Simulation summary

compound	space group	case	functional	remark	result	measured
ZnHgSTe	R3m	Hg_S× center, simulation box of 28 atoms	DFT (PBE)	-	maximum displacement of a host atom from its unrelaxed position 0.496 Å	-
SnZrTe₄	P2/m	-	PBE+D3(BJ)	-	ΔE_f -0.5 eV atom⁻¹	-
Al5P2As3	Cm	-	DFT (PBEsol)	-	average distance from P to its 4 nearest neighbors 2.381 Å	-
AgAuCd2Sb2	R3m	(11-20) surface, 7.1 Å film	DFT (PBE)	-	density of states N(E) averaged over approximately E_F ± 0.2 eV 0.421 states/eV per atom	-
In₅AlP₃As₃	Cm	-	DFT (PBE)	-	ΔE_f -0.3 eV atom⁻¹	-
In2GaAs2Sb	Imm2	-	r2SCAN meta-GGA	-	ΔE_f -0.3 eV atom⁻¹	-
Sb₂Se₂Te	-	Vac_Sb× center (next to 6 Se) in a sheet, -1.5% in-plane biaxial strain, 35-atom supercell, referenced to the pure elements	PET-MAD-S 1.6 (machine-learned potential)	-	formation energy E_f 1.0 eV	-
Sn₃Ge₂SiN₈	Pm	Snᵢ× center, 28-atom simulation cell, with respect to the elemental phases	MS2	doubtful: it includes the strain energy of another functional's geometry	formation energy E_f 2.3 eV	-
W₂S₃Se	P6̄m2	-	DFT-LDA	-	calculated maximum gap around the Fermi energy 0.469 eV; calculated ε(lowest unoccupied) − ε(highest occupied) 0.469 eV	-
CdTe	-	-	PBEsol+D3(BJ)	-	volume 33 Å^3/atom	volume = 34.01 Å³/atom (diffraction)
ReO3-type AlF₃	-	Ti_Al center, 1-in-8 replacement	rSCAN	-	total magnetization of the cell 1 Bohr magnetons; maximum spin magnetic moment on a single atom 0.831 Bohr magnetons	-
ZrHfSe₄	C2/m	2D slab, 2-layer stack	PBE+D3(BJ)	-	mean nearest-neighbour (NN) spacing 2.673 Å; z_max − z_min of the atomic positions 9.267 Å; average spacing between neighboring layers 6.080 Å	-
AlGa₃P₂As₂	Cm	(010)-oriented surface, 7.9 Å thick layer	PET-OMAD-S (machine-learned potential)	-	γ_surf 0.8 J/m²	-
GaCsS₂-mC16	C2/c	(001)-oriented surface, 11.1 Å thick layer	DFT (PBE)	-	mean nearest-neighbour (NN) spacing 2.601 Å; slab thickness d between the centres of the outermost atoms 10.05 Å; shortest interatomic distance d_min 2.141 Å	-
alpha-Ga₂O₃	-	(0001)-oriented surface, 6.8 Å thick layer	DFT (PBE)	-	IP 7.1 eV	-
LiCuClBr	P3m1	(11-20) surface, 3.9 Å film	DFT (PBE)	-	IP 5.1 eV	-
Tl2ClI	Amm2	sheet, 3 layers	DFT-LDA	doubtful	IP 5.1 eV	-
cubic SrCl₂	-	(111)-oriented surface, 12.0 Å thick layer	DFT (PBE)	-	γ_surf 0.2 J/m²	-
PtNiCo₆Si₈	R3	-	DFT-LDA	doubtful: it includes the strain energy of another functional's geometry	energy relative to the composition-weighted average of Co₃PtSi₄ and Co₃NiSi₄ in their R3 forms 1.711 meV per atom	-
Ni₃Fe₃CoMn	P4̄m2	-	PET-OMat-S (machine-learned potential)	-	ΔE_f 0.0 eV atom⁻¹	-
Y₂O₃	R3̄c	-	DFT (PBE)	-	ΔE_f -3.5 eV atom⁻¹	Y2O3 (C-type, Ia-3): formation enthalpy = -1878.2 kJ/mol (298 K)
Ni₂SrGe₂	I4/mmm	(100)-oriented surface, 12.4 Å thick layer	DFT-LDA	-	density of states N(E) averaged over approximately E_F ± 0.2 eV 0.635 states/eV per atom	-
Sn₃CSi₈	Cm	-	r2SCAN meta-GGA	doubtful: it includes the strain energy of another functional's geometry	energy relative to the composition-weighted average of SnSi₂ and CSi₂ in their Cm forms 14.89 meV per atom	-
AlGa₂In₂P₅	Cm	Al_P× center (next to 4 In), 30-atom simulation cell, with respect to the elemental phases	DFT (PBE)	doubtful	formation energy E_f 2.5 eV	-
eta-Fe₅Si₃	-	-	DFT (PBEsol)	-	unit cell dimension a 6.620 Å; c lattice constant 4.621 Å	a = 6.73, c = 4.7 Å (D8_8)
PtSe₂	-	2D slab	DFT (PBEsol)	-	IP 5.8 eV	-
Mo2Se3Te	P3m1	Ta substituting for Mo (next to 6 Se), 12.5% Ta	r²SCAN+D3(BJ)	-	unit cell dimension a 3.386 Å; c lattice constant 13.10 Å; mean distance between the dopant and its 6 nearest neighbours 2.567 Å; ΔV/V (per-atom volumes) 0.380 %	-
Ge2SiN4	P21/m	-	HSE06 hybrid DFT	-	calculated maximum gap around the Fermi energy 4.515 eV; calculated ε(lowest unoccupied) − ε(highest occupied) 4.515 eV	-
CuAgCl₂	P3m1	(112̄0)-oriented surface, 5.9 Å thick layer	SevenNet-0 (machine-learned potential)	-	γ_surf 0.0 J/m²	-
Al₂Mo	P4/mmm	Vac_Mo× center, aluminum-rich, 36 atoms/cell	DFT (PBE)	-	formation energy E_f 1.7 eV	-
wurtzite MgO	P63mc	(10-10) surface, 14.3 Å film	r2SCAN meta-GGA	-	IP 5.6 eV	MgO (Fm-3m): ionisation energy = 6.7 eV (MIES)
B₃C₆PN₂	P1	-	DFT (PBEsol)	-	ΔE_f 0.0 eV atom⁻¹	-